Simulation summary

| compound | space group | system | theory | volume per atom [Å³ per atom] | experimental value |
|---|---|---|---|---|---|
| Fe4CoPd5 | P4/mmm | - | PET-OMat-S (machine-learned potential) | 14 | - |
| RuCoSi4 | P4/mmm | - | DFT-PBEsol | 14 | - |
| ScAlO3 | R32 | -1% biaxial strain in the (0001) plane | PET-OMAD-S+D3(BJ) (machine-learned potential) | 10 | unstrained ScAlO3 (Pnma): volume 9.30 Å³/atom (283 K, diffraction) |
| beta-LiAsSe2 | - | - | PET-OMAD-S (machine-learned potential) | 21 | volume 21.74 Å³/atom (100 K, diffraction) |
| GeMgO2 | P2_1/m | - | DFT-PBEsol | 13 | - |
| CoNiGeSi | Pmmm | - | MACE-MPA-0 (machine-learned potential) | 12 | - |
| rock-salt HfN | - | - | DFT (LDA) | 11 | volume 11.53 Å³/atom (diffraction) |
| Sc2In2GaN5 | R3m | +2% uniaxial strain along [0001] | DFT-PBEsol | 11 | - |
| SnZrO3 | R3m | - | DFT-PBEsol | 14 | - |
| K2Sn2CS | P3m1 | - | DFT-PBE | 26 | - |
| chalcopyrite MgSiP2 | I-42d | - | DFT-PBEsol | 21 | volume 20.65 Å³/atom (diffraction) |
| TiNbGe4 | F222 | -3% (001) biaxial strain | CHGNet 0.3.0 (machine-learned potential) | 16 | - |